1. B2 GaNi: GGA-PBEsol a-axis length 2.873 Å; vs experimental value: a = 2.892 Å (diffraction)
2. IrGe (space group Pnma, no. 62): B3LYP volume per atom 16.3 Å^3/atom; vs experimental value: volume 15.37 Å³/atom (diffraction)
3. CeWO4Cl (space group Pc): HSEsol heat of formation -2.75 eV atom⁻¹
4. CeCoIn5 (space group P4/mmm): r2SCAN+D3 heat of formation -0.33 eV atom⁻¹
5. chalcopyrite AlAgS2 (space group I-42d, no. 122): r2SCAN+D4 a-axis length 5.709 Å, c lattice constant 10.293 Å; vs experimental value: a = 5.707, c = 10.28 Å (chalcopyrite, 298 K)
6. Th3P4-type La3Te4: HSE06 a-axis length 9.631 Å; vs experimental value: a = 9.626 Å (cubic Th3P4 type, 300 K, powder XRD Rietveld)
7. Ba2B6O13H4 (space group P21, no. 4): B3LYP calculated Eg (direct) 7.26 eV
8. Mg3Cd (space group P63/mmc): GGA-PBEsol heat of formation -0.08 eV atom⁻¹; vs experimental value: formation enthalpy -0.0586 eV/atom (298 K)
9. TiCoO3 (space group R-3, no. 148): r2SCAN+D3, with HSE06's ε∞ static relative permittivity 20.2; vs experimental value: static permittivity 18.96 (powder, 0 K, capacitance at 1 kHz)
10. B35 FeGe: MS2 (remark: in its own antiferromagnetic order) magnetization M 0.00 μB/atom; vs experimental value: FeGe (B20, P213): saturation moment per atom 0.5 μB (bulk, field-saturated helimagnet)
11. ZnErCsSe3 (space group Cmcm, no. 63): rev-vdW-DF2 a-axis length 4.109 Å, b 15.798 Å, c lattice constant 10.807 Å; vs experimental value: a = 4.117, b = 15.816, c = 10.857 Å (153 K, diffraction, on the paper's own axes)
12. SnCoCu2S4 (space group I-42m, no. 121): revPBE Co spin moment 2.03 μB
13. Ru4CeP12 (space group Im-3, no. 204): HSEsol calculated bandgap energy 0.39 eV; vs experimental value: optical gap 0.2 eV (filled skutterudite, optical)
14. Lu5Si3 (space group P63/mcm, no. 193): optB86b-vdW heat of formation -0.72 eV atom⁻¹
15. CsCdAuS2 (space group Cmme): r²SCAN volume per atom 28.8 Å^3/atom; vs experimental value: volume 27.93 Å³/atom (diffraction)
16. β-UO3: revPBE (remark: it relaxed far from the starting structure) calculated Eg (direct) 1.64 eV; vs experimental value: band gap 2.17 eV (experimental value quoted from Idriss)
17. dwornikite (NiSO4·H2O): optB88-vdW heat of formation -1.20 eV atom⁻¹
18. Be (space group P63/mmc): vdW-DF2 polycrystalline shear modulus G 157 GPa, E_iso 332 GPa, polycrystalline Poisson's ratio ν 0.0533, C11 309 GPa, C12 24.6 GPa, C13 16.9 GPa; vs experimental value: shear modulus 147 GPa, Young's modulus 303 GPa (298 K), Poisson's ratio 0.05 (isotropic), C11 292.3 GPa (single crystal, 298 K, adiabatic), C12 26.7 GPa (single crystal, 298 K, adiabatic), C13 14 GPa (single crystal, 300 K)
19. cubic CaTiO3 (space group Pm-3m): AM05 calculated bandgap energy 1.87 eV; vs experimental value: CaTiO3 (orthorhombic perovskite, Pnma): band gap 3.5 eV
20. In2Ag2GeSe6 (space group Cc, no. 9): r2SCANh heat of formation -0.51 eV atom⁻¹
21. A15 AlMo3: rev-vdW-DF2 heat of formation -0.23 eV atom⁻¹
22. L12 Al3Sc (space group Pm-3m, no. 221): revTPSS a-axis length 4.078 Å; vs experimental value: a = 4.106 Å (L12)
23. alpha-GaN: MACE-MPA-0 (a learned potential that was trained on PBE), at its own relaxed structure and not DFT's volume per atom 11.7 Å^3/atom; vs experimental value: volume 11.52 Å³/atom (diffraction)
24. Tl3VS4 (space group I-43m): BLYP calculated bandgap energy 1.89 eV; vs experimental value: band gap 1.76 eV (cubic, photoconductivity)